First-principles data

[DFT-LDA] rubidium lutetium bromide Rb3LuBr6 (space group R-3): formation energy = -2.07 eV/atom
[HISS] Sr2ZnO2ClBr (space group I4mm): theoretical band gap = 4.01 eV
[DFT (r2SCAN)] As1 Ga1 In2 P1 Sb1 (space group Cm), +3.38% [100]/[010] shear strain (remark: without LO-TO splitting): highest zone-center phonon = 339 cm-1
[DFT (r2SCAN)] wurtzite zinc telluride, +3% (11-20) biaxial strain: theoretical smallest direct gap = 1.396 eV [experimental value: ZnTe (P63mc): band gap = 2.3 eV (nanostructure, micro-photoluminescence of single nanowires at room temperature)]
[DFT-LDA] hexagonal Laves phase Be2W: density of states within about 0.4 eV of the Fermi level = 0.246 states/eV per atom
[mTASK] magnesium germanium phosphide (space group I-42d): theoretical smallest direct gap = 2.697 eV [experimental value: MgGeP2 (sphalerite, F-43m): band gap = 2.0 eV]
[PET-OMat-S (machine-learned potential)] C1 N1 Nb1 Ti1 (space group P-6m2): volume = 11.0 Å³/atom
[DFT (r2SCAN)] lead cadmium tin selenide Pb2CdSnSe4 (space group R3m), -1.6% uniaxial deformation along [0001]: lowest optical phonon at the zone centre (negative if imaginary) = 33.75 cm⁻¹